[PET-OMat-S (machine-learned potential)] LaB2C2 (P4/mbm): V/N = 11.6 Å3/atom [lab value: volume 11.55 Å³/atom (diffraction)]
[MACE-MPA-0 (machine-learned potential)] Li2PdIn (F-43m): V/N = 16.6 Å3/atom
[DFT-PBEsol] BaN2 (C2/c), -2.4% strain applied along the [100] axis: electronic density of states near the Fermi level (within about 0.2 eV) = 0.474 states/eV per atom, E(ε) − E(0) = 1.553 meV/atom, stress along the uniaxial loading direction (positive for tension) = -1.154 GPa
[DFT (LDA)] PbSnBi2 (P3m1) (remark: doubtful): mean Fermi velocity ⟨vF⟩ = 5.676 10⁵ m/s